Computed values

AM05 gives Ba2CoOsO6 (I4/mmm) (on the lattice of Sr2CoOsO6) a DOS within ~0.2 eV of E_F of 0.767 states/eV per atom, a spin polarization near the Fermi level of 22.65 % and a highest spin moment of any atom of 2.532 μB. PBEsol+D3 predicts that InGa3Sb2As2 (P3m1) (remark: without LO-TO splitting) has a highest phonon wavenumber at q = 0 (without LO–TO splitting) of 253 1/cm. GGA-PBEsol gives BaTiP2 (P4/nmm) a formation energy from the elements of -1.1 eV per atom. BLYP gives RbCdCO3F (P-6m2) (on the lattice of KCdCO3F) a calculated VBM–CBM gap of 1.6 eV. In experiments on unstrained RbCdCO3F (P-6m2), the optical gap is 5.05 eV (powder, diffuse reflectance).